Computed values

Compound  Symmetry  System  Functional  Remark  Result  experiment
MgY2Ag  P4/mmm  (110) surface, 10.4 Å film  r2SCAN+SOC  doubtful: it includes the strain energy of another functional's geometry  surface energy γ 1.06 J/m²  -
CaPtPdIn  F-43m  hafnium-on-calcium substitution (HfCa), 1 out of 8  HSE06 hybrid DFT  -  substitution energy E$_{sub}$ -1.15 eV  -
Nb$_2$Fe$_3$Co  R-3m  platinum-on-cobalt substitution (PtCo), 1 out of 4  SevenNet-l3i5 (machine-learned potential)  -  substitution energy E$_{sub}$ -0.32 eV  -
(100) LaSnO surface  P4/nmm  4.0 Å thick film  HSEsol  doubtful  vacuum work function 3.42 eV  -
Ge$_2$Te$_3$  -  two-dimensional crystal  rSCAN  -  mean density of states in a window of roughly ±0.4 eV centred on E$_F$ 0.419 states/eV per atom  -
Cd$_4$STe$_3$  Pmm2  bismuth-on-tellurium substitution (BiTe) (site 2 of 2), 1 out of 12  TM  -  computed widest DOS gap near the Fermi level E$_F$ 0.361 eV; computed highest occupied to lowest unoccupied eigenvalue gap 0.000 eV  -
CdSn$_5$Se$_6$  C2/m  neutral tin on the selenium site (SnSe) (site 2 of 2), vs. pure elements, 36 atoms/cell  DFT-LDA  doubtful: it includes the strain energy of another functional's geometry  energy of formation 1.42 eV  -
Ti$_3$WRu$_2$  -  (110)-oriented film, approximately 9 Å thick, with Ir on the outermost Ru sites  vdW-DF-cx  -  vacuum work function 4.12 eV  -
V$_3$Mo$_3$B$_4$  C2  chromium-on-vanadium substitution (Cr$_\text{V}$) (6-fold site), 1 out of 9  r2SCAN meta-GGA  -  mean density of states in a window of roughly ±0.4 eV centred on E$_F$ 0.447 states/eV per atom  -
TaNbP$_4$  P-1  -  DFT (PBEsol)  -  NbP$_2$–TaP$_2$ mixing energy (C2/m endmembers as reference) -0.768 meV per atom  -
RuCo$_4$Al$_5$  Cmmm  -  r2SCAN meta-GGA  doubtful: it includes the strain energy of another functional's geometry  formation energy per atom -0.61 eV per atom  -
HfSnS4  Imma  -  r2SCAN meta-GGA  -  density ρ 5.019 g/cm3; mean distance to the closest neighbouring atom 2.550 angstrom; unit-cell edge length a 7.295 angstrom; b lattice parameter 7.346 angstrom; lattice parameter c 10.51 angstrom; average bond length from Hf to its 6 closest atoms 2.556 angstrom  -
(010) ZrPd$_2$Si$_2$ surface  Cmc2$_1$  22.4 Å thick film  HSE12s  -  computed band-gap energy 0.00 eV  -
Hf$_2$ZrSnS$_8$  Pm  -  TM  doubtful: it includes the strain energy of another functional's geometry  formation energy per atom -1.37 eV per atom  -
MgCd$_3$S$_2$Te$_2$  Cm  -  DFT-LDA  doubtful: it includes the strain energy of another functional's geometry  formation energy per atom -0.66 eV per atom  -
CsCr$_5$S$_8$  C2/m  neutral chromium vacancy (VCr) (site 3 of 3), vs. pure elements, 28 atoms/cell  vdW-DF-cx  not the ground state; doubtful: it includes the strain energy of another functional's geometry  energy of formation 2.72 eV  -
AuTlSb  Pna2$_1$  lead-on-thallium substitution (PbTl) (site 2 of 2), 1 out of 8  r2SCAN+SOC  -  mean density of states in a window of roughly ±0.4 eV centred on E$_F$ 0.306 states/eV per atom  -
SrPd2In  P63/mmc  -  GAM  doubtful: it includes the strain energy of another functional's geometry  formation energy per atom -0.41 eV per atom  -
Zr$_5$NiZn$_4$  P4/mmm  -  BEEF-vdW  -  mean density of states in a window of roughly ±0.2 eV centred on E$_F$ 0.795 states/eV per atom  -
SrCa$_2$Al  P4/mmm  -  DFT (PBEsol)  -  formation energy per atom -0.08 eV per atom  -
HfGeSiN$_4$  I2$_1$2$_1$2$_1$  aluminum-on-silicon substitution (AlSi), 1 out of 4  r2SCAN meta-GGA  -  substitution energy E$_{sub}$ 1.59 eV  -
PtN2  Pa-3  -  PET-OMAD-S (machine-learned potential)  -  formation energy per atom 0.19 eV per atom  -
(001) SrRuPb$_2$O$_6$ surface  P2$_1$/c  4.1 Å thick film  DFT (PBEsol)  -  ionization energy 4.18 eV  -
barium yttrium oxide  Fd-3m  cesium-on-barium substitution (CsBa), 1 out of 8  r2SCAN meta-GGA  -  unit-cell edge length a 9.984 angstrom; ⟨d$_{NN}$⟩ (dopant site, 4-fold coordination) 2.664 angstrom; atomic volume change ΔΩ/Ω$_0$ 0.845 %  -
Cu$_3$Nb$_2$O$_8$  P-1  -  SOGGA11  not the ground state; doubtful: the moment doesn't fit the electron count, so bands are partly filled on this k-mesh  computed widest DOS gap near the Fermi level E$_F$ 1.571 eV; computed highest occupied to lowest unoccupied eigenvalue gap 0.000 eV  Cu3Nb2O8 (P-1): band gap 2.5 eV (film, 145 nm, 295 K, UV-vis absorption edge)
BiSb$_3$Se$_6$  P2$_1$/m  chlorine-on-selenium substitution (ClSe) (site 4 of 6), 1 out of 24  DFT-LDA  doubtful: it includes the strain energy of another functional's geometry  substitution energy E$_{sub}$ -0.65 eV  -
(11-20) Nb$_4$InB$_2$P surface  P-6m2  4.9 Å thick film  SG4  -  mean density of states in a window of roughly ±0.2 eV centred on E$_F$ 0.606 states/eV per atom  -
(100) AgCu$_2$PSe$_4$ surface  I-42m  8.6 Å thick film  SevenNet-l3i5 (machine-learned potential)  -  surface energy γ 0.32 J/m²  -
Hf$_2$Ta$_2$V$_3$C$_7$  R-3m  zirconium-on-hafnium substitution (Zr$_\text{Hf}$), 25% Zr doping  TM  -  mean density of states in a window of roughly ±0.4 eV centred on E$_F$ 0.432 states/eV per atom  -
Sr4Ni4Sn2SiGe5  Cm  -  HSE06 hybrid DFT  doubtful: it includes the strain energy of another functional's geometry  formation energy per atom -0.49 eV per atom  -
Ti$_4$Co$_7$Ge$_6$  Im-3m  indium-on-germanium substitution (InGe), 1 out of 12  MACE-MPA-0 (machine-learned potential)  -  substitution energy E$_{sub}$ 1.73 eV  -
TaPt  -  (110)-oriented film, ~9 Å slab cut parallel to {11-22} of the hexagonal parent structure, with Cu occupying the outermost Pt sites  SOGGA  -  computed band-gap energy 0.00 eV  -